{"compound": "NbReB", "space_group": "Fmmm", "method": "PBE", "formation energy per atom [eV atom⁻¹]": -0.38}
{"compound": "Cu6AlGa", "space_group": "Pmm2", "method": "SevenNet-l3i5 (machine-learned potential)", "formation energy per atom [eV atom⁻¹]": -0.16}
{"compound": "cubic GeTe", "space_group": "Fm-3m, cubic", "method": "r2SCAN", "remark": "doubtful: it includes the strain energy of another functional's geometry", "formation energy per atom [eV atom⁻¹]": 0.00, "experiment": "GeTe (R3m): formation enthalpy -0.2565 eV/atom (powder, 298 K)"}
{"compound": "LiNiGa2", "space_group": "Fm-3m, cubic", "method": "PBE", "formation energy per atom [eV atom⁻¹]": -0.38}
{"compound": "Pd3Au3In2", "space_group": "R-3m", "method": "rev-vdW-DF2", "remark": "doubtful: it includes the strain energy of another functional's geometry", "formation energy per atom [eV atom⁻¹]": -0.26}
{"compound": "SnSi11", "space_group": "P-4m2, tetragonal", "method": "PBEsol", "formation energy per atom [eV atom⁻¹]": 0.05}
{"compound": "LuMn2Fe2Ge2", "space_group": "P21212", "method": "PBE", "formation energy per atom [eV atom⁻¹]": -0.30}
{"compound": "La2Pd3IrGa4", "space_group": "P4mm, tetragonal", "method": "r2SCAN", "remark": "doubtful: it includes the strain energy of another functional's geometry", "formation energy per atom [eV atom⁻¹]": -0.86}
{"compound": "Ti5Te4", "space_group": "I4/m, tetragonal", "method": "MACE-MPA-0 (machine-learned potential)", "formation energy per atom [eV atom⁻¹]": -0.71}
{"compound": "GeSb2Se2Te2", "space_group": "Imm2, orthorhombic", "method": "r2SCAN", "formation energy per atom [eV atom⁻¹]": -0.08}
{"compound": "WAg", "space_group": "Cmme", "method": "r²SCAN+rVV10", "remark": "doubtful: it includes the strain energy of another functional's geometry", "formation energy per atom [eV atom⁻¹]": 0.38}
{"compound": "V2SSe2", "space_group": "P-3m1", "method": "RPBE", "remark": "doubtful: it includes the strain energy of another functional's geometry", "formation energy per atom [eV atom⁻¹]": -0.43}